Simulation summary

r²SCANh predicts that Mg2HgAs2 [Ibca] has a computed band gap of 0.8 eV.
HSE06 predicts that K2ZnZrSeS3 [Cm] has a computed band gap of 1.3 eV.
r²SCAN+rVV10 gives LaMg3Sb3 [R-3] a computed band gap of 1.0 eV.
HSE06 gives (CO2)(SO2F2) [P-421m] a computed band gap of 7.1 eV.
r2SCAN gives La7Mn5Os4O24 [P1] a computed band gap of 0.2 eV.
r2SCAN predicts that Li2IrO3 [C2/m] has a computed band gap of 0.1 eV.
HSE06 gives Sc2(CO3)3 [R-3c] a computed band gap of 5.8 eV.
HSE06 gives SnO2 [P321] a computed band gap of 2.9 eV. In the lab, SnO2 (phase not stated) shows a band gap of 3.5 eV (before swift heavy ion irradiation).
HSE06 predicts that Na2Al2Si2Te2Se5S [P1] has a computed band gap of 2.7 eV.
HSE06 predicts that SrMn2N4 [I422] has a computed band gap of 1.7 eV.
HSE06 predicts that wurtzite MnO has a computed band gap of 2.0 eV. When MnO (Fm-3m) is measured, the band gap is 3.6 eV (298 K).
HSE06 gives Ba2SrBeO4 [P21/c] a computed band gap of 4.3 eV.
HSE06 gives InCl [F-43m] a computed band gap of 3.0 eV.
HSE06 predicts that CdSiAs2 [P-4m2] has a computed band gap of 0.3 eV. Experiment gives CdSiAs2 (I-42d) a band gap of 1.6 eV.
r2SCAN gives ScNiSi2 [Cmcm] a computed band gap of 0.0 eV.
r2SCAN predicts that Ca2MgSe2F2 [R-3m] has a computed band gap of 3.3 eV.
r²SCAN+U predicts that CuVO3 [R3c] has a computed band gap of 0.0 eV.
HSE06 predicts that RbCuGaSb2O8 [Pm] has a computed band gap of 2.8 eV.
HSE06 predicts that KInTe2 [P-4m2] has a computed band gap of 1.3 eV.
HSE06 gives half-Heusler TiRhSb [F-43m] a computed band gap of 1.5 eV.
HSE06 predicts that Ba2CdZnTe4 [I-42m] has a computed band gap of 1.8 eV.
QSGW predicts that CsAgHfSe3 [P21/m] has a computed band gap of 2.0 eV.
r2SCAN predicts that Zr5AgHg2 [P42/mcm] has a computed band gap of 0.0 eV.
HSE06+D3 predicts that MoSeS [P63mc] has a computed band gap of 1.1 eV. When MoSeS (P3m1) is measured, the optical gap is 1.68 eV (film, 1 layer, photoluminescence).
HSE06 gives SnSe2 [Fd-3m] a computed band gap of 0.9 eV. In experiments on SnSe2 (phase not stated), the band gap is 1.0 eV (single crystal, indirect, forbidden transitions, optical absorption).
HSE06 predicts that DyAl3C3 [P63/mmc] (remark: 4f levels left out) has a computed band gap of 0.5 eV.
HSE06 gives Ba2Sr2O(O2)3 [Pmma] a computed band gap of 4.5 eV.
HSE06 predicts that Ba2Be2ThO6 [C2/m] has a computed band gap of 5.3 eV.
HSE06 gives TlSr2InV2O10 [P-1] a computed band gap of 4.1 eV.
r2SCAN gives K2LiLuH6 [Fm-3m] a computed band gap of 3.2 eV.
HSE06 gives Li6CdGe3Te2S8 [C2] a computed band gap of 3.1 eV.
HSE06 predicts that GeSi15 [P1] has a computed band gap of 1.1 eV.